First-principles data

crystal; space group; case; method; volume [Å³/atom]; experiment
potassium peroxide (KO); Cmce; -1.5% uniaxial strain parallel to [100]; HSE06; 19.1; unstrained KO (Cmce): volume 19.10 Å³/atom (diffraction)
Pb3Cd2Se5; R-3m; -; SevenNet-0 (machine-learned potential); 27.4; -
C2Br3N; P2_1/c; at 1.5 GPa; r²SCAN+D3(BJ); 21.3; -
TaW4Cr4; I4/mmm; at 6 GPa; PET-MAD-S 1.6 (machine-learned potential); 13.9; -